Computed values

## In2TiCl6 (Fm-3m, #225)
HSEsol results
net spin moment: 0.00 μB per atom

## CaPt5 (P6/mmm, #191)
r2SCAN results
formation energy: -0.59 eV per atom

## LiPbAcO4 (P4/nmm)
HSE06 results
calculated E_gap: 1.69 eV

## Cs3Cr2F12 (R3m, #160)
r2SCAN+U results
density ρ: 3.53 g/cm3
formation energy with respect to competing phases: 16 meV per atom
total DOS at the Fermi energy: 0.52 per eV per atom

## Ba3FeO4 (R-3c)
r2SCAN+U results
largest atomic magnetic moment: 3.17 μB
magnetization: 0.00 T
energy gain of the FM state over the most stable alternative spin configuration: -1 meV per magnetic atom

## Mo3SeCl7 (P3m1, #156)
rev-vdW-DF2 results
largest atomic magnetic moment: 0.57 μB
magnetization: 0.05 T
energy gain of the FM state over the most stable alternative spin configuration: -35 meV per magnetic atom

## PaUO4Cl2 (Cm, #8)
r2SCAN+rVV10 results
mean atomic volume: 19.3 Å³/atom

## BaYCo2O5 (P4/mmm, #123)
PBE results
mean atomic volume: 12.5 Å³/atom
experiment: volume 12.61 Å³/atom (diffraction)

## V5Co2B12 (Immm, #71)
r2SCAN results
mean atomic volume: 7.7 Å³/atom

## Na2Sr(OH)2S·6H2O (P4mm, #99)
r2SCAN+rVV10 results
formation energy: -1.26 eV per atom

## TiTc2O6 (P21/c, #14)
r2SCAN results
largest atomic magnetic moment: 1.57 μB
magnetization: 0.00 T
energy gain of the FM state over the most stable alternative spin configuration: -176 meV per magnetic atom

## half-Heusler MnPdSb
r2SCAN results
formation energy: -0.48 eV per atom

## Li3PtBi (R3m)
r2SCAN results
mean atomic volume: 17.2 Å³/atom

## Cs3Na2SiAs3 (C2/m)
PBE results
density ρ: 3.84 g/cm3
formation energy with respect to competing phases: -2 meV per atom
E_coh: 2.42 eV per atom

## Pt2Te3 (R-3m, #166)
optB86b-vdW results
net spin moment: 0.00 μB per atom

## Li3Ce2Hg9 (P-4m2)
PBE results
largest atomic magnetic moment: 1.01 μB
magnetization: 0.00 T
absolute spin polarisation at the Fermi level: 0.0 %
energy gain of the FM state over the most stable alternative spin configuration: -13 meV per magnetic atom